Calculated properties

Na2CdSiS2Se2 (Fmm2) was studied in DFT (PBEsol), where its mean atomic volume equals 26 Å3/atom.

Within HISS, PtPd2Al (Fmmm) is found to have a mean atomic volume of 15 Å3/atom.

Within DFT-LDA, CaSe (P63/mmc) is found to have a mean atomic volume of 25 Å3/atom.

Within MACE-MPA-0 (machine-learned potential), Sn3Si5 (R3m) is found to have a mean atomic volume of 26 Å3/atom.

V6CN5 (Amm2) was studied in PET-MAD-S 1.6 (machine-learned potential), where its mean atomic volume equals 9 Å3/atom.

Within HSE06 hybrid DFT, Li2GaAlSe4 (I-42m) is found to have a mean atomic volume of 23 Å3/atom.

Within revPBE0, K2NaInF6 (I4/m) is found to have a mean atomic volume of 17 Å3/atom.

RbLiCd3O4 (Cm) was studied in SevenNet-l3i5+D3(BJ) (machine-learned potential), where its mean atomic volume equals 16 Å3/atom.

Li2TlP (Fm-3m) was studied in r2SCAN+D3(BJ), where its mean atomic volume equals 17 Å3/atom.

CsNa2H2F (Immm) was studied in DFT (PBEsol), where its mean atomic volume equals 18 Å3/atom.

Within GFN1-xTB (tight binding), InGa4N4Sb (R3m) is found to have a mean atomic volume of 15 Å3/atom.

SrCaNCl (P-6m2) was studied in DFT (PBEsol), where its mean atomic volume equals 20 Å3/atom.

Within vdW-DF-cx, Ag2CuAuGa8 (I4/mmm) is found to have a mean atomic volume of 18 Å3/atom.

Within optPBE-vdW, Mg3RhCu2 (P4/mmm) is found to have a mean atomic volume of 16 Å3/atom.

Li4CaSb2 (R-3m) was studied in DFT (PBEsol), where its mean atomic volume equals 21 Å3/atom.

rhombohedral BaTiO3 (+0.5% uniaxial deformation along [11-20]) was studied in DFT-LDA, where its mean atomic volume equals 12 Å3/atom. When unstrained BaTiO3 (R3m) is measured, the volume is 12.84 Å³/atom (diffraction).